Simulation summary

tetragonal C3 Si5 (space group #115) / LDA / computed Eg 0.00 eV
ZrTi3Co2Ni2Ge4 (space group Pm), at 6 GPa / PBEsol / computed Eg 0.00 eV
γ-nitrogen (N) / LAK (remark: doubtful: it includes the strain energy of another functional's geometry) / structural energy difference relative to the R-3c form -0.85 meV atom⁻¹
hexagonal Au1 Na1 Se1 (space group #194) / LDA / modulus of rigidity (Hill average) 12.62 GPa / VRH Young's modulus 34.75 GPa / C11 123.8 GPa / C12 103.8 GPa / C13 19.07 GPa / C33 33.40 GPa
tetragonal Ag1 Cu3 Pd2 (space group #139) / EAM (force field) (remark: doubtful: it relaxed to a cell whose proportions differ from the given one's by over 8%) / V/N 14.0 Å³ per atom
tetragonal Al5 Rh1 Ta1 (space group #123) / rSCAN / electronic density of states near the Fermi level (within about 0.2 eV) 0.419 states/eV per atom
cubic silica (SiO2) (space group #227), uniaxial strain ∥ [111]: +1.5% / r2SCAN / lattice parameter a 7.421 angstrom / calculated density 1.954 g/cm3 / mean nearest-neighbor separation 1.606 angstrom / shortest O nearest-neighbour distance 1.604 angstrom / longest O bond length in the first coordination shell 1.614 angstrom / strain averaged over the two transverse directions -0.396 % [measured: unstrained SiO2 (β-cristobalite, Fd-3m): a = 7.12 Å (pseudocubic), density 2.2 g/cm³ (high-temperature form)]
tetragonal Cd1 Na1 Si1 (space group #129) / MACE-MPA-0 (machine-learned potential) / V/N 24.2 Å³ per atom
tetragonal Ge1 I2 O2 Sn1 (space group #99) / LDA (remark: doubtful: it relaxed to a cell whose proportions differ from the given one's by over 8%) / E_form -1.18 eV/atom
SiGe4C3 (space group I-42m), +3% biaxial strain in the (100) plane / HSE06 / V/N 14.5 Å³ per atom
tetragonal Fe2 Ni4 Pd1 Pt1 (space group #123) / SevenNet-0 (machine-learned potential) / C44 72.83 GPa / Poisson's ratio (Voigt–Reuss–Hill average) 0.347 / polycrystalline longitudinal sound velocity 4.181 km s⁻¹ / speed of sound (shear waves, polycrystal) 2.023 km s⁻¹ / elastic Debye temperature θD 292.5 K
tetragonal ordered PbSe0.5S0.5 (space group #123) / LDA / V/N 25.8 Å³ per atom
Sn7S6Se (space group R-3), +2.25% biaxial strain in the (11-20) plane / mBEEF / strain energy Es 3.503 meV atom⁻¹ / average in-plane stress (σxx + σyy)/2 (tensile > 0) 0.763 GPa
ErTi2Ga4 (space group I4/mmm) / OFR2 / maximum local spin moment 2.676 μ_B
La2Fe2O3S2 (space group I4/mmm), +2.4% uniaxial strain along [110] / HSE06 / maximum local spin moment 3.605 μ_B [measured: unstrained La2Fe2O3S2 (anti-Sr2MnO2Mn2Sb2 type, tetragonal, I4/mmm): ordered moment 3.3 μB (for Fe, 1.8 K, neutron powder diffraction)]
hexagonal Al3 Au1 Ge2 In3 (space group #189), biaxial ε∥ = -1.2%, (10-10) plane / MS1 (remark: doubtful) / electronic density of states near the Fermi level (within about 0.2 eV) 0.341 states/eV per atom
rhombohedral Ba2 Cu1 Pt1 (space group #160), biaxial ε∥ = -0.75%, (0001) plane / PET-OMat-S (machine-learned potential) / strain energy Es 1.022 meV atom⁻¹ / average in-plane stress (σxx + σyy)/2 (tensile > 0) -0.577 GPa
orthorhombic hafnium monosilicide (HfSi) (space group #65) / PET-OMat-S (machine-learned potential) / E_form -0.45 eV/atom [measured: HfSi (Pnma): formation enthalpy -34 kcal/mol (298 K, listed as formation energy)]
trigonal As2 Sn2 Te5 (space group #156), P3m1 ordering, 36% unlike pairs / r2SCAN+rVV10 / calculated density 6.329 g/cm3 / mean nearest-neighbor separation 2.930 angstrom / lattice parameter a 4.223 angstrom / cell parameter along the c axis 34.84 angstrom
tetragonal Al5 Mo1 Rh4 (space group #123) / r2SCAN / magnetic moment 0.08 μ_B/atom
orthorhombic As1 C1 Nb3 (space group #63) / r2SCAN+SOC / electronic density of states near the Fermi level (within about 0.2 eV) 0.501 states/eV per atom
hexagonal ruthenium monoboride (RuB) (space group #187), uniaxially strained by +1.6% along [11-20], zero transverse strain / OFR2 / electronic density of states near the Fermi level (within about 0.2 eV) 0.290 states/eV per atom / mean Fermi velocity ⟨vF⟩ 6.410 10⁵ m/s / strain energy Es 4.123 meV atom⁻¹ / σ_uniaxial (tensile > 0) 8.200 GPa
Hf3PtS6Se2 (space group C2/m) / HSE06 / computed lowest direct bandgap 1.435 eV
hexagonal Mg3 Pd2 Y1 (space group #191) / PBEsol / E_form -0.51 eV/atom
monoclinic strontium metatantalate (SrTa2O6) (space group #12), ε_biax = +1.5% in the (100) plane, all other strains zero / SevenNet-l3i5 (machine-learned potential) / strain energy Es 4.581 meV atom⁻¹ / average in-plane stress (σxx + σyy)/2 (tensile > 0) 3.139 GPa
cubic Nb1 Ti1 V4 (space group #216) / HSEsol / computed Eg 0.00 eV
cubic Ba1 Bi1 O6 Sn1 Sr1 (space group #216) / MACE-MPA-0 (machine-learned potential) / V/N 15.7 Å³ per atom
monoclinic Re1 S6 Ta2 (space group #8) / r2SCAN+D3(BJ) / electronic density of states near the Fermi level (within about 0.2 eV) 0.355 states/eV per atom / modulus of rigidity (Hill average) 38.01 GPa / VRH Young's modulus 93.60 GPa / Poisson's ratio (Voigt–Reuss–Hill average) 0.231
rhombohedral Al4 Ni2 Pt1 W1 (space group #160), uniaxial strain ∥ [11-20]: +2.25% / PBEsol / computed Eg 0.00 eV
rhombohedral F6 Ga1 Tl1 (space group #148) / HSE06 / computed Eg 4.95 eV
rhombohedral Au2 Cu1 Sn4 (space group #166) / r2SCAN+rVV10 / electronic density of states near the Fermi level (within about 0.2 eV) 0.382 states/eV per atom
orthorhombic Ca1 Se3 Sn2 (space group #71) / r2SCAN / E_form -1.02 eV/atom